- Cu1 La1 Ni3 Zn1 (#10): r2SCAN formation enthalpy -0.29 eV/atom
- rock-salt yttrium monoselenide (#225): r²SCAN+rVV10 formation enthalpy -2.04 eV/atom
- Mn1 Pd72 Si23 (#1): r2SCAN formation enthalpy -0.59 eV/atom
- AgSi31 (Cm): r2SCAN formation enthalpy 0.09 eV/atom
- Zr2Co (I4/mcm): PBEsol formation enthalpy -0.28 eV/atom; vs lab value: formation enthalpy = -79.3 kJ/mol (by direct synthesis calorimetry)
- Cu6MnWSe8 (P-4m2): r²SCAN+rVV10 formation enthalpy -0.34 eV/atom
- Ag1 Cd1 Ga1 Te3 (#8): r²SCANh formation enthalpy -0.44 eV/atom
- K2Cd3SiP4 (P-3m1): r2SCAN formation enthalpy -0.39 eV/atom